Computed values

Compound & Space group & System & Method & Remark & Result & lab value \\
\hline
PbInSeI & Pmmn & - & r2SCAN+rVV10 & - & atomic volume 32.0 A^3/atom & - \\
Hf8Li3MgN16Zr4 & Fmm2 & - & r2SCAN, for the best-conducting or the mean polarisation & - & lowest plasmon energy for the most conductive or the average polarisation 2.10 eV & - \\
TaSbN2 & R-3m & - & r2SCAN+rVV10 & - & crystal density 9.44 g/cm3; ΔE vs. competing phases 241 meV/atom; cohesive energy (E_coh) 5.82 eV atom⁻¹; electronic density of states at the Fermi level N(EF) 0.26 per eV per atom & - \\
Ba3Cu2Pd2 & R-3m & spin-orbit: if heavy & r²SCAN & - & r2SCAN resistivity of a square wire of width 8 nm at 300 K, including any spin-orbit correction 37.6 uOhm cm & - \\
AlC4LiSi3 & Pmn21 & (010) surface & r²SCAN & - & specific surface energy 1.44 J/m² & - \\
Ba3N & P63/mcm & - & r2SCAN+rVV10, from the Fermi surface & - & mean plasma frequency 2.58 eV & - \\
AlB2-type calcium disilicide & P6/mmm & (10-11) surface & r²SCAN & - & workfunction 3.89 eV & - \\
Al2MnOs3 & P-3m1 & gap: HSE06 & Meep, on r2SCAN & - & mask's best-focus shift between two pitches 7.5 nm; dense-line contrast of the mask 95.6 % & - \\
Cl3CsGa & Fm-3m & - & r2SCAN+rVV10 & - & net spin moment 0.00 μ_B/atom & - \\
O10Sn3Zn4 & Pmn21 & temperature: 300 & HSE & - & c-axis lattice thermal conductivity at 300 K from the Boltzmann transport equation with HSE06 16.85 W/(m·K) & - \\
BiHf & P4/nmm & - & r2SCAN+D4 & - & atomic volume 26.7 A^3/atom & - \\
MgCrRhO4 & Imma & - & r2SCAN+U & - & compression modulus 188 GPa & - \\
Po2SbTe2 & R-3m & - & GGA-PBEsol & - & phonon-limited resistivity along the most conductive direction at 300 K, including spin-orbit coupling 31.84 uOhm cm; ρ_max/ρ_min over crystal directions (SOC included) 1.51; Ziman electron-phonon resistivity at 77 K with SOC 8.16 uOhm cm; phonon-limited temperature coefficient of resistivity α (300 K, SOC included) 0.339 % per K; electron transport lifetime τtr at 300 K (Drude model, SOC included) 4.9 fs; ħω_p (PBEsol+SOC) 5.27 eV & - \\
Al2CuKTe4 & I-4 & - & DD-RSH-CAM with spin-orbit coupling & - & calculated band gap 1.86 eV & - \\
Cs2SnZn & Cmcm & (110) surface & r²SCAN & - & specific surface energy 0.24 J/m² & - \\
Al6Ca3LiO12 & Cmm2 & - & r²SCAN & - & net spin moment 0.00 μ_B/atom & - \\
B5Cr2SiV & Pmm2 & (001) surface & r²SCAN & - & specific surface energy 1.68 J/m² & - \\
CsSn2GeSb3 & Pnma & - & HSE & - & calculated minimum direct band gap 0.79 eV; crystal density 5.18 g/cm3; ΔE vs. competing phases 24 meV/atom & - \\
rutile HfO2 & P42/mnm & temperature: 300, grain: 20 & Boltzmann equation in PET-MAD, on a structure that the potential relaxed and DFT didn't & - & orientationally averaged lattice thermal conductivity κ_lat with grain-boundary scattering (d = 20 nm, T = 300 K, ML potential, BTE) 9.02 W/(m·K) & - \\
Bi5Te7Y6 & Pmm2 & - & r2SCAN+rVV10 & - & crystal density 7.74 g/cm3; ΔE vs. competing phases 27 meV/atom; cohesive energy (E_coh) 4.37 eV atom⁻¹; electronic density of states at the Fermi level N(EF) 0.15 per eV per atom & - \\
Zn(OH)2·H2O & P31c & - & r²SCAN & - & shear modulus 9 GPa; Young's modulus 25 GPa & - \\
YWB4 & Pbam & gap: HSE06, wavelength: 285, thickness: 500 & r2SCAN with independent particles and HSE06's gap, at long wavelengths & - & long-wavelength refractive index (IPA) 5.32; static birefringence Δn (IPA) 0.433 & - \\
nickel tungstate (NiWO4) & P-1 & - & r2SCAN+U & - & atomic volume 12.5 A^3/atom & NiWO4 (P2/c): volume 10.65 Å³/atom (diffraction) \\
As2Bi4Se3 & P-3m1 & - & r2SCAN+rVV10 & - & crystal density 8.06 g/cm3; ΔE vs. competing phases 30 meV/atom; cohesive energy (E_coh) 2.95 eV atom⁻¹ & - \\
Fe4GeSiV2 & P4/mmm & - & r2SCAN+DMFT at 600 K with a fixed double counting & with mostly assumed scattering & κe(600 K) from paramagnetic DMFT 8.5 W/(m·K) & - \\
α-triphosphorus pentanitride & C2/c & - & r²SCAN & - & shear modulus 93 GPa; Young's modulus 231 GPa & - \\
B6Sc2W & R-3m & temperature: 600, bands: hse06, doping: 20 & Boltzmann transport at a constant relaxation time (r2SCAN's bands fitted to HSE06's, with spin-orbit coupling) & - & Seebeck coefficient at 600 K and an electron concentration of 10²⁰ cm⁻³ in the constant relaxation time approximation -42 uV/K; transport effective mass of electrons for n = 10²⁰ cm⁻³ at 600 K 0.15 m0; n-type Nv*K* at 600 K and a carrier density of 10²⁰ cm⁻³ 15.1; Seebeck coefficient at 600 K and a hole concentration of 10²⁰ cm⁻³ in the constant relaxation time approximation -40 uV/K; hole m*_cond at p = 10²⁰ cm⁻³ and 600 K 0.33 m0; p-type Fermi surface complexity factor Nv*K* at 10²⁰ cm⁻³ and 600 K 2.3 & - \\
O6SiZn4 & I-42d & temperature: 300, bands: hse06, carriers: electrons, doping: 19 & phonons at Γ and the response to a field (r2SCAN) & - & ε_static as supplied to AMSET 7.3; polar phonon effective energy ħω_eff 59 meV & - \\
CuGe4La2Rh3 & P-4m2 & (103) surface & r²SCAN & - & specific surface energy 1.11 J/m² & - \\
Rb4Cu6O5 & P-62c & temperature: 300 & r2SCAN+U & - & average lattice thermal conductivity of the isotopically pure crystal at 300 K (BTE, r2SCAN+U) 0.46 W/(m·K); 4-phonon to total scattering rate ratio τ_4ph⁻¹/τ_tot⁻¹ for heat-carrying modes (phonon BTE, r2SCAN+U, 300 K) 28.7 %; mean free path at which the normalized cumulative κph reaches 0.5 at 300 K in r²SCAN+U BTE calculations 2.7 nm; r2SCAN+U phonon thermal conductivity in the a direction at 300 K from Boltzmann transport theory 0.37 W/(m·K); b-axis lattice thermal conductivity κl at T = 300 K from Boltzmann transport theory at the r²SCAN+U level 0.37 W/(m·K) & - \\
LN-type zinc metatitanate & - & - & MPB, on r2SCAN+rVV10 with the gap of HSE06 & - & minimum pitch between two waveguides at 633 nm 837 nm & - \\
AsCdCl2GeInSe & P-3m1 & - & r²SCAN & - & net spin moment 0.00 μ_B/atom & - \\